{"compound": "monoclinic aluminium selenide (Al2Se3)", "space_group": "Cc", "system": "(130) surface", "method": "r2SCAN meta-GGA", "surface energy σ [J/m^2]": 0.49}
{"compound": "PbAl2O5", "space_group": "Cmcm", "method": "r2SCAN meta-GGA", "elastic shear modulus [GPa]": 59, "modulus of elasticity [GPa]": 158}
{"compound": "hexagonal AcIr3Ga2(11-21) slab", "space_group": "P6/mmm", "method": "the study of adsorption in HSE06 (starting from r2SCAN's structures)", "HSE06-calculated hydrogen adsorption energy ΔE_H [eV]": -0.93}
{"compound": "monoclinic Cu10Cd3Zn2Sn5S20", "space_group": "C2", "method": "HSE06 hybrid DFT", "calculated E_gap [eV]": 1.13}
{"compound": "rock-salt magnesium sulphide", "space_group": "Fm-3m", "method": "r2SCANh", "heat of formation [eV per atom]": -1.71, "measured": "formation enthalpy -345 kJ/mol (298 K, thermochemical tables)"}
{"compound": "BiIn2GaS6", "space_group": "P21/m", "method": "the Bethe-Salpeter equation (on r2SCAN's bands)", "S1 exciton binding energy (BSE) [eV]": 0.114, "energy spacing from the lowest singlet exciton (S1) to the first nondark one [meV]": 11}
{"compound": "triclinic Ag12Zn11In12HfSe36", "space_group": "P1", "method": "r2SCAN+rVV10", "volume [Å³/atom]": 25.9}
{"compound": "monoclinic Cu2ZnSiSeS3", "space_group": "Pc", "method": "r2SCAN meta-GGA", "volume [Å³/atom]": 18.7}
{"compound": "Cu3Au-type MnNi3(110) slab", "method": "r2SCAN meta-GGA", "surface energy σ [J/m^2]": 2.45}
{"compound": "CdGa4P4S", "space_group": "R3m", "system": "(11-26) surface", "method": "r2SCAN+rVV10", "surface energy σ [J/m^2]": 1.06}
{"compound": "fcc La", "space_group": "Fm-3m", "method": "r2SCAN meta-GGA", "elastic shear modulus [GPa]": 11, "modulus of elasticity [GPa]": 28, "measured": "La (P63/mmc): shear modulus 15.2 GPa (polycrystal, 298 K); La (dhcp, P63/mmc): Young's modulus 38 GPa"}
{"compound": "triclinic La4AgO7", "space_group": "P-1", "method": "HSE06 hybrid DFT", "volume [Å³/atom]": 15.9}
{"compound": "Ca3In2Ge3", "space_group": "Pnma", "system": "(001) surface", "method": "r2SCAN meta-GGA", "surface energy σ [J/m^2]": 0.72}
{"compound": "Hf3Ir", "space_group": "I-42m", "system": "compare: mixture", "method": "DFT (PBEsol)", "V_PBEsol [Å³/atom]": 19.59, "formation energy calculated with the PBEsol functional [eV per atom]": -0.524, "largest atomic magnetic moment calculated with the PBEsol functional [μB]": 0.00}
{"compound": "hexagonal SrPd6Sb4", "space_group": "P-6m2", "method": "r2SCAN meta-GGA", "volume [Å³/atom]": 19.9}
{"compound": "Rh2BiSb", "space_group": "P-6m2", "method": "DFT (PBEsol)", "volume [Å³/atom]": 19.7}